At the hybrid DFT (HSE06) level, rock-salt ZnSe (biaxially strained by +3% in the (001) plane, cell otherwise fixed) shows a calculated energy gap of 0.00 eV. Measurements on unstrained ZnSe (F-43m) find a band gap of 2.6 eV (0 K).
According to AK13, SrSn3O4 in P-62c has a directionally averaged hole effective mass (harmonic mean) of 0.989 m0.
According to DFT (r2SCAN), ordered In0.5Ga0.5P0.25As0.75 in P3m1, trigonal (at 6 gigapascals) has a softest optical mode frequency at q = 0 (negative if unstable) of 36.39 cm-1.
At the MACE-MPA-0 (machine-learned potential) level, SrAgO2 in Cmmm (remark: without LO-TO splitting) shows a highest-frequency Γ mode without LO–TO splitting of 401 cm-1.
At the PET-MAD-S 1.6 (machine-learned potential) level, Ni3Sn in I4/mmm, tetragonal (under biaxial strain of -1% in the (110) plane) shows a V/N of 12.4 A^3/atom. In the lab, unstrained Ni3Sn (Fm-3m) shows a volume of 13.37 Å³/atom (diffraction).
According to PBEsol+DMFT, YRu2P2 in I4/mmm, tetragonal has a largest long-lived d-shell local moment in the paramagnetic state of 0.063 Bohr magnetons, a maximum equal-time d-shell moment of 1.441 Bohr magnetons and a mass enhancement factor of 1.072.
According to hybrid DFT (HSE06), Cd2SnGeAs4 in I-4 has a mixing enthalpy with respect to I-42d CdSnAs2 and I-42d CdGeAs2 of 2.656 meV/atom.
According to BLYP, TaMoRu3Ag3 in P-6m2 has a mean density of states in a window of roughly ±0.2 eV centred on E_F of 0.837 states/eV per atom.